Computed values

Calculations on NiTi intermetallic (#11) (-4.5% (010) biaxial strain, out-of-plane dimension fixed) with MEAM (force field) (remark: doubtful: it relaxed to a cell whose proportions differ from the given one's by over 8%) yield a lowest optical phonon at the zone centre (negative if imaginary) of 207.6 cm⁻¹.
With rev-vdW-DF2, we obtain for zinc copper oxide (ZnCuO2) (#99) a mean Fermi velocity of 5.210 10⁵ m/s.
With PBE+D3(BJ), we obtain for NbSnS2Se2 (#10) (-0.8% biaxial strain parallel to (100)) a density of states within about 0.2 eV of the Fermi level of 0.455 states/eV per atom and a mean in-plane stress, positive in tension of -1.047 GPa.
Calculations on Mn2AsCl (#99) with DFT (LDA) (remark: not the ground state) yield a volume of 16.4 Å³ per atom.
Calculations on hexagonal InGaO3 (#194) with DFT (PBEsol) yield a lattice constant a of 3.329 Å, a lattice constant c of 12.06 Å, a density of 6.672 g/cm³, a mean distance to the nearest neighbour of 1.992 Å, a shortest distance from In to its first shell of neighbours of 2.192 Å and a longest distance from In to its first shell of neighbours of 2.192 Å. Measurements on it find a = 3.31, c = 12.039 Å (diffraction).
Calculations on ordered In0.5Sc0.5N (#156) with GW (G₀W₀@PBE) yield a calculated band gap of 1.86 eV.
With TPSS, we obtain for M'-YTaO4 (P2/c) (+1% biaxial strain in the (100) plane) a hole mass (harmonic mean over directions) of 1.905 m_e.
With DFT (r2SCAN), we obtain for Ag3In3Bi2 intermetallic (#6) (under an applied pressure of 6 GPa) a volume of 22.5 Å³ per atom.
With WC, we obtain for SnBi intermetallic (#225) a density of states within about 0.2 eV of the Fermi level of 0.599 states/eV per atom.
Calculations on B3N2P (#44) (uniaxially strained by -1.6% along [100]) with DFT (LDA) (remark: doubtful: the gap is so narrow that the bands may be inverted) yield a mean electron mass of 0.26 electron masses.
Calculations on SnSiO4 (I-4m2) with DFT (PBEsol) yield a bulk modulus of 188 GPa.
Calculations on potassium thallium iodide (KTlI2) (#164) with DFT (PBEsol) yield an elastic constant C13 of 12.54 GPa, an elastic constant C33 of 23.90 GPa, an elastic constant C44 of 11.41 GPa, a Poisson's ratio (Hill average) of 0.330, a longitudinal speed of sound in a polycrystal of 2.155 km/s and a transverse speed of sound in a polycrystal of 1.085 km/s.
Calculations on cubic CeO2 (+2% biaxial strain parallel to (111)) with DFT (PBEsol) yield a lowest optical phonon at the zone centre (negative if imaginary) of 258.1 cm⁻¹, a mean electronic relative permittivity of 7.849, a long-wavelength refractive index (mean over directions) of 2.802 and a birefringence (extraordinary less ordinary index) of 0.090. In the lab, unstrained CeO2 (Fm-3m) shows an electronic permittivity of 5.31 (single crystal, transmissivity and reflectivity). In the lab, unstrained CeO2 (cubic, Fm-3m) shows a refractive index of 2.2 (at 5000 nm).
With GFN1-xTB (tight binding), we obtain for ordered WS1.75Se0.25 (#156) (uniaxially strained by -3% along [11-20]) (remark: doubtful: it relaxed to a cell whose proportions differ from the given one's by over 8%) a volume of 16.9 Å³ per atom.
Calculations on Mg10GeBi (#5) (under an applied pressure of 1.5 GPa) with PBE+D3(BJ) yield a density of states within about 0.4 eV of the Fermi level of 0.435 states/eV per atom.
With DFT (PBEsol), we obtain for ZnInPS (#160) a hole mass (harmonic mean over directions) of 0.205 m_e, a shear modulus (Hill average) of 31.33 GPa, a Young's modulus (Hill average) of 81.52 GPa, an elastic constant C11 of 116.5 GPa and an elastic constant C12 of 46.36 GPa.